formula & space group & system & theory & remark & result & expt. \\
\hline
Al$_{5}$Ag$_{2}$ & No. 12 & - & DFT-HSE06 & - & lowest optical phonon at the zone centre (negative if imaginary) 62.16 cm⁻¹ & - \\
AuNaTe & No. 216 & - & DFT (LDA) & - & bulk modulus 59 GPa & - \\
Co$_{4}$AgNb & No. 216 & - & DFT-PBEsol & without LO-TO splitting & highest zone-center phonon 387 cm-1 & - \\
Zn$_{3}$Co$_{6}$Mo$_{2}$Cr & No. 65 & - & SevenNet-l3i5 (machine-learned potential) & - & volume 12.2 Å³/atom & - \\
Mg$_{2}$SrAsP & No. 156 & (3+3) SL & B1WC & - & theoretical band gap 2.05 eV & - \\
Ga$_{2}$S$_{2}$Te & No. 109 & ε$_{biax}$ = -0.75% in the (110) plane & MACE-MPA-0 (machine-learned potential) & - & energy relative to the unstrained cell 0.504 meV/atom; mean in-plane stress, positive in tension -0.401 GPa & - \\
InAl2N3 & I-4m2 & at 10 GPa & DFT-r2SCAN & - & lattice constant a 3.177 Å; lattice constant c 13.55 Å; density 5.122 g/cm³; mean distance to the nearest neighbour 1.914 Å; shortest distance from In to its first shell of neighbours 2.103 Å; longest distance from In to its first shell of neighbours 2.103 Å & - \\
Mg$_{5}$S$_{3}$Se$_{2}$ & No. 8 & ε$_{biax}$ = +2.4% in the (001) plane & DFT-PBEsol & - & static dielectric constant 7.2 & - \\
TiSnS2Te2 & P3m1 & on the lattice of ZrSnS2Te2 & r²SCAN+D3(BJ) & - & mean distance to the nearest neighbour 2.659 Å; mean distance from the Ti site to its 3 nearest neighbours 2.461 Å & - \\
Pb$_{2}$SrO$_{2}$Br$_{2}$ & No. 12 & - & DFT (LDA) & doubtful & hole mass (harmonic mean over directions) 2.679 m_e & - \\
3R-AlCuO$_{2}$ & - & - & DFT-r2SCAN & - & shear modulus (Hill average) 89.26 GPa; Young's modulus (Hill average) 231.4 GPa; elastic constant C11 322.3 GPa; elastic constant C12 80.86 GPa; elastic constant C13 89.73 GPa; elastic constant C33 606.8 GPa & - \\
Lu2Cl3I3 & P-6 & - & DFT-HSE06 & doubtful & electron effective mass 0.74 m_e & - \\
AgPt3Cu2Al2 & Fmmm & - & DFT-HSE06 & - & theoretical band gap 0.00 eV & - \\
NaKCsSb & No. 164 & -1.5% strain applied along the [11-20] axis & PET-OMat-S (machine-learned potential) & - & volume 43.3 Å³/atom & - \\
Al$_{3}$Y$_{4}$N$_{7}$ & No. 160 & - & DFT-r2SCAN & - & electron effective mass 0.34 m_e & - \\
hexagonal La$_{2}$O$_{3}$ & - & uniaxial [1-100] strain of +1.5%, laterally clamped & DFT-r2SCAN & without LO-TO splitting & highest zone-center phonon 436 cm-1 & unstrained La2O3 (P-3m1): highest zone-centre phonon = 408 cm⁻¹ (single crystal, Raman spectroscopy) \\
MgZnO2 & P4/mmm & +1.5% uniaxial strain along [110] & PET-MAD-S 1.6 (machine-learned potential) & - & volume 9.6 Å³/atom & - \\
InCa$_{2}$KCl$_{6}$ & No. 146 & - & PET-MAD-S 1.6 (machine-learned potential) & - & volume 29.9 Å³/atom & - \\
ErNaO$_{2}$ & No. 141 & - & DFT-HSE06 & doubtful & theoretical band gap 5.26 eV & - \\
SrThF6 & Fm-3m & - & DFT-HSE06 & doubtful & hole mass (harmonic mean over directions) 1.790 m_e & - \\
NaFrTe & No. 129 & - & DFT-r2SCAN & - & mean electronic relative permittivity 4.155; long-wavelength refractive index (mean over directions) 2.038; birefringence (extraordinary less ordinary index) -0.023 & - \\
Sc2O2S & P-3m1 & -3% uniaxial strain along [0001] & DSH & - & theoretical band gap 4.12 eV & - \\
Ag$_{3}$YMg$_{2}$ & No. 123 & - & optB88-vdW & - & density of states within about 0.2 eV of the Fermi level 0.538 states/eV per atom & - \\
La$_{3}$P$_{2}$S & No. 71 & - & DFT-HSE06 & - & volume 26.8 Å³/atom & - \\
LaCaSe$_{2}$ & No. 123 & - & DFT-r2SCAN & - & density 5.089 g/cm³; mean distance to the nearest neighbour 3.014 Å; lattice constant a 4.263 Å; lattice constant c 6.051 Å; mean distance from the La site to its 6 nearest neighbours 3.018 Å & - \\
thortveitite-type In$_{2}$Ge$_{2}$O$_{7}$ & No. 12 & +1.5% biaxial (001) strain at constant perpendicular cell length & r²SCAN0 & - & theoretical band gap 4.73 eV & unstrained In2Ge2O7 (C2/m): band gap = 4.43 eV \\
Bi2Se5 & C2/m & - & GFN1-xTB (tight binding) & - & volume 24.8 Å³/atom & - \\
BaCaMo$_2$O$_8$ & I$\bar{4}$ & - & vdW-DF2 & - & transverse speed of sound in a polycrystal 2.497 km/s; elastic Debye temperature 331.0 K & - \\
GaAl5N4P2 & P3m1 & at 1.5 GPa & DFT-PBEsol & - & volume 13.2 Å³/atom & - \\
SnP$_{3}$ & No. 166 & - & PBEsol+D3(BJ) & doubtful: it includes the strain energy of another functional's geometry & formation energy -0.07 eV/atom & - \\
Zn$_{2}$Si$_{2}$PSb$_{3}$ & No. 5 & - & DFT-r2SCAN & - & theoretical smallest direct gap 0.973 eV & - \\
Sr$_{2}$Si$_{3}$Al$_{5}$ & No. 115 & - & PET-MAD-S 1.6 (machine-learned potential) & - & volume 20.9 Å³/atom & - \\